SevenNet-l3i5 (machine-learned potential) run on L12 PdFe3 [Pm-3m] finished: Hill shear modulus = 24.81 GPa, Young's modulus E in the Hill approximation = 70.34 GPa, second-order elastic constant C11 = 150.9 GPa, second-order elastic constant C12 = 138.5 GPa, second-order elastic constant C44 = 56.34 GPa, ν_VRH = 0.418
r²SCAN+rVV10 run on BP [P-6m2] finished: Hill shear modulus = 46.92 GPa, Young's modulus E in the Hill approximation = 115.4 GPa, second-order elastic constant C11 = 416.6 GPa, second-order elastic constant C12 = 110.6 GPa, second-order elastic constant C13 = -1.14 GPa [lab value: BP (F-43m): shear modulus 136 GPa, Young's modulus 362 GPa (polycrystal, nanoindentation)]